Calculations on L12-ordered Fe₃Pt with PET-OMat-S (machine-learned potential) yield a V/N of 13 A^3/atom. When it is measured, the volume is 12.97 Å³/atom (diffraction).
Calculations on Li replacing Ag (LiAg) in AgCu₅Sn₂ (Pmm2) (1 in every 4 substituted) with PBEsol yield a substitution energy of -0.7 eV.